| Compound | Space group | System | experiment | Method | Remark | Result |
|---|---|---|---|---|---|---|
| RbLiO6 | C2/m, monoclinic | - | - | r2SCAN meta-GGA | - | density of states within about 0.2 eV of the Fermi energy 1.387 states/eV per atom |
| La6CoSn2 | P-62m, hexagonal | +1.5% biaxial strain parallel to (0001), zero out-of-plane strain | - | AM05 | - | density of states within about 0.2 eV of the Fermi energy 1.419 states/eV per atom |
| UAgSn | P6_3/mmc, hexagonal | - | - | HSE06 hybrid DFT | - | density of states within about 0.2 eV of the Fermi energy 0.505 states/eV per atom; spin polarisation in the vicinity of the Fermi level 10.09 %; maximum local spin moment 2.517 Bohr magnetons |
| gamma-MoC | P-6m2 | -2% uniaxial strain along [1-100] | - | DFT (PBEsol) | - | density of states within about 0.2 eV of the Fermi energy 0.211 states/eV per atom; mean magnitude of the group velocity on the Fermi surface 5.677 10⁵ m/s; energy relative to the unstrained structure 8.035 meV/atom; applied uniaxial stress (σ > 0 for tension) -12.34 GPa |
| Pb2TaO4 | I4/mmm, tetragonal | lattice parameters set to Ba2TaO4 values | - | DFT-LDA | - | density of states within about 0.2 eV of the Fermi energy 0.409 states/eV per atom |
| YNbGe | I4/mmm, tetragonal | - | - | WC | - | density of states within about 0.2 eV of the Fermi energy 1.131 states/eV per atom |
| Hf6CoGa2 | P-62m, hexagonal | pressurized to 16 GPa | - | rSCAN | - | density of states within about 0.2 eV of the Fermi energy 0.950 states/eV per atom |
| Ta5AgIn4 | P4/mmm, tetragonal | - | - | MGGAC | - | density of states within about 0.2 eV of the Fermi energy 0.542 states/eV per atom |
| Pd3Ag2 | P4/mmm, tetragonal | +2% biaxial strain parallel to (001), zero out-of-plane strain | - | AM05 | - | density of states within about 0.2 eV of the Fermi energy 0.906 states/eV per atom |
| Mg4Sn3 | Immm | - | - | TASK | - | density of states within about 0.2 eV of the Fermi energy 0.320 states/eV per atom |
| Co4AuGa5 | P4/mmm, tetragonal | - | - | MS-PBEl | - | density of states within about 0.2 eV of the Fermi energy 0.424 states/eV per atom; spin polarisation in the vicinity of the Fermi level 26.87 %; maximum local spin moment 0.664 Bohr magnetons |
| D019 WIr3 | - | -0.8% (11-20) biaxial strain | - | DFT (PBEsol) | - | density of states within about 0.2 eV of the Fermi energy 0.516 states/eV per atom; energy relative to the unstrained structure 4.617 meV/atom; average in-plane stress (σxx + σyy)/2 (tensile > 0) -6.545 GPa |
| W3N | P6_322, hexagonal | pressurized to 6 GPa | - | r2SCAN meta-GGA | - | density of states within about 0.2 eV of the Fermi energy 0.476 states/eV per atom |
| Ca2TiBiSe6 | R-3, rhombohedral | - | - | r2SCAN meta-GGA | doubtful: the average over energy may be far from the value at the Fermi level itself, and can even change the other way | density of states within about 0.2 eV of the Fermi energy 0.603 states/eV per atom |
| GaSb | P2/m, monoclinic | - | - | HSE06 hybrid DFT | - | density of states within about 0.2 eV of the Fermi energy 0.392 states/eV per atom; mean magnitude of the group velocity on the Fermi surface 12.33 10⁵ m/s |
| Ti4MoSi3 | Cmmm | at 4 GPa | - | rMS-RPBEl | - | density of states within about 0.2 eV of the Fermi energy 0.824 states/eV per atom |
| NbWGe2Si2 | C2/m, monoclinic | +1.6% (001) biaxial strain | - | revTPSS | - | density of states within about 0.2 eV of the Fermi energy 0.256 states/eV per atom |
| Sc2Cu2Ga | P4/mbm, tetragonal | - | - | AM05 | doubtful | density of states within about 0.2 eV of the Fermi energy 0.746 states/eV per atom |
| ThCr2Si2-type BaPd2As2 | I4/mmm | at 4.5 GPa | - | HSE12s | - | density of states within about 0.2 eV of the Fermi energy 0.341 states/eV per atom |
| FePd5 | P4/mmm | - | - | WC | - | density of states within about 0.2 eV of the Fermi energy 1.269 states/eV per atom; spin polarisation in the vicinity of the Fermi level -21.47 %; maximum local spin moment 3.129 Bohr magnetons |
| BaMg2Au3 | P4/mmm, tetragonal | - | - | HSE06 hybrid DFT | doubtful | density of states within about 0.2 eV of the Fermi energy 0.399 states/eV per atom |
| Fe6SnSi | P4/mmm, tetragonal | +3.6% uniaxial deformation along [110] | - | DFT (PBEsol) | - | density of states within about 0.2 eV of the Fermi energy 0.810 states/eV per atom; spin polarisation in the vicinity of the Fermi level -23.23 %; maximum local spin moment 2.612 Bohr magnetons; energy relative to the unstrained structure 3.263 meV/atom; applied uniaxial stress (σ > 0 for tension) 1.799 GPa |
| Ca2LuWO6 | C2/m, monoclinic | - | - | OFR2 | - | density of states within about 0.2 eV of the Fermi energy 0.444 states/eV per atom |
| CrRh2Sn | Fm-3m | - | - | HLE17 | - | density of states within about 0.2 eV of the Fermi energy 0.513 states/eV per atom; mean magnitude of the group velocity on the Fermi surface 3.083 10⁵ m/s; spin polarisation in the vicinity of the Fermi level 63.04 %; maximum local spin moment 3.931 Bohr magnetons |
| MgAu5Ag2 | I4/mmm, tetragonal | +0.75% (100) biaxial strain | - | DFT (PBEsol) | - | density of states within about 0.2 eV of the Fermi energy 0.281 states/eV per atom; energy relative to the unstrained structure 0.514 meV/atom; average in-plane stress (σxx + σyy)/2 (tensile > 0) 0.756 GPa |
| Zr3TiO | Pm-3m | - | - | r2SCAN meta-GGA | - | density of states within about 0.2 eV of the Fermi energy 0.816 states/eV per atom |
| Co2AuSn | P4/mmm, tetragonal | - | - | SCAN | - | density of states within about 0.2 eV of the Fermi energy 0.648 states/eV per atom; mean magnitude of the group velocity on the Fermi surface 4.034 10⁵ m/s; spin polarisation in the vicinity of the Fermi level -45.61 %; maximum local spin moment 1.507 Bohr magnetons |
| B2 FeAl | - | [001], [110] shear strain component = +3% | unstrained FeAl (Pm-3m): ordered moment = 0 μB (for Fe) | DFT-LDA | - | density of states within about 0.2 eV of the Fermi energy 1.138 states/eV per atom; mean magnitude of the group velocity on the Fermi surface 3.195 10⁵ m/s; spin polarisation in the vicinity of the Fermi level -54.84 %; maximum local spin moment 0.606 Bohr magnetons; energy relative to the unstrained structure 4.994 meV/atom; shearing stress 4.791 GPa |
| MnCoLi2 | P4/mmm, tetragonal | - | - | DFT (PBEsol) | - | density of states within about 0.2 eV of the Fermi energy 0.654 states/eV per atom; mean magnitude of the group velocity on the Fermi surface 3.121 10⁵ m/s; spin polarisation in the vicinity of the Fermi level 2.52 %; maximum local spin moment 3.019 Bohr magnetons; magnetocrystalline anisotropy K per atom (K > 0 for an easy axis) 0.001 meV/atom; magnetocrystalline anisotropy energy density (positive for an easy axis) 0.012 MJ/m³ |
| YHfGe | P4/nmm, tetragonal | lattice parameters set to YTiGe values | - | DFT (PBEsol) | - | density of states within about 0.2 eV of the Fermi energy 0.840 states/eV per atom; Hill-averaged shear modulus GH 53.20 GPa; VRH-averaged elastic modulus E 140.0 GPa; single-crystal elastic constant C11 172.6 GPa; single-crystal elastic constant C12 116.8 GPa; single-crystal elastic constant C13 77.29 GPa |
| GdPd2Si2 | I4/mmm | -1.5% uniaxial strain along [001] | - | HSE03 | - | density of states within about 0.2 eV of the Fermi energy 0.362 states/eV per atom; spin polarisation in the vicinity of the Fermi level -4.42 %; maximum local spin moment 7.098 Bohr magnetons |
| Ta2B | I4/mcm, tetragonal | - | - | HSE06 hybrid DFT | - | density of states within about 0.2 eV of the Fermi energy 0.342 states/eV per atom |